Simulation summary

PET-OMat-S (machine-learned potential) run on NbTaC in P3m1 (remark: without LO-TO splitting) finished: top optical phonon = 627 cm⁻¹
PBEsol run on cobalt monosilicide in P213, constrained to the TcSi lattice finished: mean distance to the nearest neighbour = 2.307 Å, mean distance from the Co site to its 13 nearest neighbours = 2.712 Å
PBE run on Ge2Si in Fm-3m finished: energy of formation = 0.39 eV per atom
PBE run on Mo2Zr in Fd-3m, constrained to the ZrZn2 lattice finished: density of states within about 0.2 eV of the Fermi level = 0.505 states/eV per atom
PBEsol run on cubic boron arsenide, uniaxial [111] strain of +1.5% finished: bulk modulus = 134 GPa [experiment: unstrained BAs (zinc blende, F-43m): bulk modulus 148 GPa]
PBEsol run on MgZnO2 in P-6m2, -2% biaxial strain in the (0001) plane finished: longitudinal speed of sound in a polycrystal = 6.911 km/s, transverse speed of sound in a polycrystal = 3.260 km/s, elastic Debye temperature = 492.0 K
r²SCAN+rVV10 run on InBPSb in R3m finished: bulk modulus = 80 GPa
HSE06@PBE run on cassiterite (tin dioxide) finished: theoretical smallest direct gap = 2.752 eV [experiment: band gap 3.6 eV (bulk)]
PET-OMat-S (machine-learned potential) run on Nb2TaC3 in P-3m1 finished: lowest optical phonon at the zone centre (negative if imaginary) = 94.28 cm⁻¹
PBEsol run on ordered Ga0.25Al0.75N in R-3m finished: theoretical smallest direct gap = 3.804 eV [experiment: Ga0.25Al0.75N (alloy, wurtzite, P63mc): band gap 5.25 eV (film, 300 K, deep-UV photoluminescence)]
PET-OMAD-S (machine-learned potential) run on PdBa in Cmcm finished: bulk modulus = 33 GPa
GFN1-xTB (tight binding) run on fluorite-type CoSi2 in Fm-3m, +1% uniaxial strain along [110] finished: energy relative to the unstrained cell = 0.608 meV/atom, uniaxial stress, positive in tension = 1.385 GPa